| formula | symmetry | case | method | remark | result | observed |
|---|---|---|---|---|---|---|
| beta-SrCN2 | #166 | - | PBE | - | lattice constant a 4.004 Å; lattice constant c 15.149 Å | a = 3.973, c = 15.028 Å (293 K, diffraction) |
| CuB2O4 | I-42d | - | LDA | - | formation energy -2.20 eV/atom | - |
| Sm-211 (BaSm2CuO5) | - | - | LDA | in its own antiferromagnetic order; 4f moments left out | magnetic moment 0.00 μB/atom | - |
| orthorhombic Ni2Si | - | - | PBE0 | - | isotropic shear modulus 80.6 GPa; isotropic Young's modulus 214 GPa; isotropic Poisson's ratio 0.328; elastic constant C11 208 GPa; elastic constant C12 180 GPa; elastic constant C13 156 GPa | Young's modulus = 160.88 GPa |
| La3CuGeSe7 | P63 | on the r2SCAN+rVV10 structure | HSE06 with spin-orbit coupling | - | calculated band gap 2.02 eV | band gap = 2.0 eV (hexagonal, approximate value) |
| fluorite UO2 | - | - | PBE | - | spin moment of U 1.69 μB | ordered moment = 1.8 μB (for U, neutron diffraction) |
| Eu3S4 | #220 | - | revPBE | - | lattice constant a 8.662 Å | a = 8.537 Å (Th3P4 type) |
| Cs3Bi2I6Cl3 | #164 | lattice parameters and atomic positions from r2SCAN+rVV10 | DD-r2SCANH with spin-orbit coupling | - | calculated band gap 2.58 eV | band gap = 2.07 eV |
| monoclinic Al2Mo3O12 | - | - | r2SCAN+D4 | - | lattice constant a 15.396 Å; lattice constant b 9.029 Å; lattice constant c 15.355 Å; cell angle β 109.14 degrees | - |
| ilmenite-type MgSiO3 | - | - | SCAN | - | volume 8.7 Å³/atom | volume = 8.75 Å³/atom (diffraction) |
| L12 YPd3 | - | - | PBE0 | - | volume 17.2 Å³/atom | volume = 16.83 Å³/atom (diffraction) |
| wurtzite BeO | #186 | - | PBE+D3 | - | highest phonon at Γ with LO-TO splitting 1090 cm⁻¹ | zone-centre LO phonon = 1095 cm⁻¹ (wurtzite (bromellite), A1) |
| NdGaO3 | Pnma | - | rVV10 | 4f levels left out | calculated band gap 3.21 eV | band gap = 3.8 eV (single crystal) |
| wolframite InTaO4 | #13 | - | r2SCAN | - | lattice constant a 4.843 Å; lattice constant b 5.799 Å; lattice constant c 5.168 Å; cell angle β 91.31 degrees | a = 4.826, b = 5.775, c = 5.155 Å (wolframite, powder XRD, on the paper's own axes) |
| alunite (KAl3(SO4)2(OH)6) | - | - | PBE+D3 | - | formation energy -1.89 eV/atom | formation enthalpy = -5169.8 kJ/mol (alunite, 298 K, synthetic, almost stoichiometric) |
| CeRhIn5 | #123 | - | PBEsol, at 300 K with vibrations, on the crystal relaxed again in that | - | volume 23.0 Å³/atom | - |
| thenardite-type Ag2SO4 | - | - | PBE | - | formation energy -0.83 eV/atom | formation enthalpy = -716 kJ/mol (298.15 K, evaluated thermochemical table) |
| YbAgGe | #189 | - | MS2 | - | spin moment of Yb 0.43 μB | ordered moment = 1.62 μB (for Yb, neutron diffraction) |
| Cs2MgGe3Se8 | #19 | - | RPBE | it relaxed far from the starting structure | lattice constant a 7.999 Å; lattice constant b 15.044 Å; lattice constant c 18.463 Å | a = 7.663, b = 12.724, c = 17.772 Å (293 K, diffraction, on the paper's own axes) |
| rhombohedral B4C | - | - | rVV10 | - | isotropic shear modulus 182 GPa; isotropic Young's modulus 429 GPa; isotropic Poisson's ratio 0.182; elastic constant C11 501 GPa; elastic constant C12 105 GPa; elastic constant C13 71.1 GPa | shear modulus = 185 GPa (ceramic, density 2.50 g/cm3, ultrasonic velocity), Young's modulus = 450 GPa (rhombohedral, 293 K), Poisson's ratio = 0.207 (B4C type) |
| Cs3Sb2Br9 | #164 | - | HSE06 | - | lattice constant a 8.111 Å; lattice constant c 9.858 Å | a = 7.896, c = 9.699 Å (trigonal layered halide perovskite, synchrotron powder XRD) |
| Sc2Co | I4/mcm | - | PBEsol | - | volume 17.9 Å³/atom | volume = 19.04 Å³/atom (diffraction) |
| fluorite-type SrCl2 | - | - | PBE+D3 | - | elastic constant C33 71.4 GPa; elastic constant C44 9.4 GPa; elastic constant C66 9.4 GPa | C44 = 9.72 GPa |
| GdRh | Pm-3m | - | revPBE+D3 | - | magnetic moment 3.51 μB/atom | GdRh (phase not stated): saturation moment per atom = 3.3 μB (4.2 K) |
| K2Ce(PO4)2 | #141 | - | BEEF-vdW | - | lattice constant a 6.965 Å; lattice constant c 17.905 Å | a = 7.032, c = 16.68 Å (diffraction) |
| B2 YRh | Pm-3m | - | HSE06 | - | volume 19.8 Å³/atom | volume = 19.77 Å³/atom (diffraction) |
| MgIn2S4 | Imma | - | r2SCANh | - | volume 22.1 Å³/atom | MgIn2S4 (Fd-3m): volume = 21.80 Å³/atom (diffraction) |
| AsI3 | R-3 | on the r2SCAN+rVV10 structure | r2SCANh | - | calculated band gap 2.84 eV | band gap = 2.31 eV (90 K, indirect, optical absorption) |
| Ca4PrO(BO3)3 | Cm | - | r2SCANh | 4f levels left out | calculated least direct gap 5.86 eV | - |
| jeppeite (K2Ti6O13) | - | with r2SCAN cell and atomic positions | HSE06 | - | calculated band gap 4.50 eV | band gap = 3.5 eV (powder) |
| CsCl-type TmZn | - | - | revTPSS | - | isotropic shear modulus 39.5 GPa; isotropic Young's modulus 100 GPa; isotropic Poisson's ratio 0.268; elastic constant C11 104 GPa; elastic constant C12 56.3 GPa; elastic constant C13 56.3 GPa | shear modulus = 38.1 GPa (single crystal, 300 K, Hill average of measured single-crystal elastic constants), Young's modulus = 97 GPa (single crystal, 300 K, Hill average of measured single-crystal elastic constants), Poisson's ratio = 0.27 (single crystal, 300 K, Hill average of measured single-crystal elastic constants), C11 = 103 GPa (300 K), C12 = 55.2 GPa (at 300 K) |
| Bi4GeTe7 | #164 | lattice parameters and atomic positions from r2SCAN+rVV10 | G₀W₀@HSE06 | - | calculated least direct gap 1.02 eV | band gap = 0.21 eV (electrical resistivity) |